Calculations on O incorporated on the P sublattice (site 1 of 3) in AlB₄P₃As₂ (R3m) (sublattice concentration 1/12) with AM05 yield a theoretical widest DOS gap near the Fermi level E_F of 0.396 eV and a theoretical energy gap between occupied and unoccupied states of 0.000 eV.

With DD-PBE0, we obtain for CsKNa₂Te₂ (P4mm) a theoretical widest DOS gap near the Fermi level E_F of 3.175 eV and a theoretical energy gap between occupied and unoccupied states of 3.175 eV.

Calculations on InAl₅P₂Sb₄ (P1) with PBEsol0 yield a theoretical widest DOS gap near the Fermi level E_F of 1.667 eV and a theoretical energy gap between occupied and unoccupied states of 1.667 eV.

With TM, we obtain for neutral Mn on the Rb site in Rb₂Mn₃Se₄ (Ibam) (cell size N_atoms = 36) (remark: not the ground state; doubtful: the moment doesn't fit the electron count, so bands are partly filled on this k-mesh) a theoretical widest DOS gap near the Fermi level E_F of 1.089 eV and a theoretical energy gap between occupied and unoccupied states of 0.000 eV.

Calculations on Y₂CuS₂Te₂O₁₄ (P1̄) with PBEsol yield a theoretical widest DOS gap near the Fermi level E_F of 1.956 eV and a theoretical energy gap between occupied and unoccupied states of 0.729 eV.

With PBEsol+D3, we obtain for Si incorporated on the P sublattice (site 1 of 5) in Ga₅AlP₅As (P3m1) (sublattice concentration 1/15) a theoretical widest DOS gap near the Fermi level E_F of 0.908 eV and a theoretical energy gap between occupied and unoccupied states of 0.000 eV.

With r2SCAN+SOC, we obtain for Sb substituting for Nb in KNbO3 (P4mm) (12.5% Sb) (remark: doubtful: the cells may differ in a second way, such as a distortion that only some of them made, so their differences needn't come from the stated change) a theoretical widest DOS gap near the Fermi level E_F of 2.579 eV and a theoretical energy gap between occupied and unoccupied states of 2.579 eV.

Experimentally, undoped Zn3Ta2O8 (C2/c) has a band gap of 4.5 eV (powder, UV-Vis diffuse reflectance). Calculations on S incorporated on the O sublattice (site 4 of 4) in Zn₃Ta₂O₈ (C2/c) (sublattice concentration 1/16) with HSE06 yield a theoretical widest DOS gap near the Fermi level E_F of 4.131 eV and a theoretical energy gap between occupied and unoccupied states of 4.131 eV.

Calculations on neutral Ga on the As site (site 2 of 4) in InGa₄NAs₄ (Cm) (cell size N_atoms = 30) with HISS yield a theoretical widest DOS gap near the Fermi level E_F of 0.585 eV and a theoretical energy gap between occupied and unoccupied states of 0.585 eV.

When undoped ZnSiP2 (chalcopyrite, I-42d) is measured, the band gap is 2.07 eV (298 K, pseudodirect, possibly indirect). With HSE06, we obtain for Br incorporated on the P sublattice in chalcopyrite-type zinc silicon phosphide (sublattice concentration 1/16) a theoretical widest DOS gap near the Fermi level E_F of 1.046 eV and a theoretical energy gap between occupied and unoccupied states of 0.546 eV.

With HSE06, we obtain for Cd₂SeTe (P3m1) a theoretical widest DOS gap near the Fermi level E_F of 1.049 eV and a theoretical energy gap between occupied and unoccupied states of 1.049 eV.

Calculations on CdZnTe₂ (Cm) with HSE06 yield a theoretical widest DOS gap near the Fermi level E_F of 1.616 eV and a theoretical energy gap between occupied and unoccupied states of 1.616 eV.